* B$_2$NP (space group P$\bar{4}$m2), +4.5% strain applied along the [001] axis: GGA-PBEsol volume 8.8 Å³ per atom
* MoNbCSi (space group P3m1): GGA-PBEsol volume 13.0 Å³ per atom
* ordered Mg$_{0.5}$Cd$_{0.5}$Te (space group P$\bar{4}$m2): DFT-LDA volume 32.8 Å³ per atom
* wurtzite AlN (space group P63mc), +1.2% biaxial strain in the (0001) plane: MEAM (force field) volume 10.6 Å³ per atom [lab value: unstrained AlN (P63mc): volume 10.43 Å³/atom (diffraction)]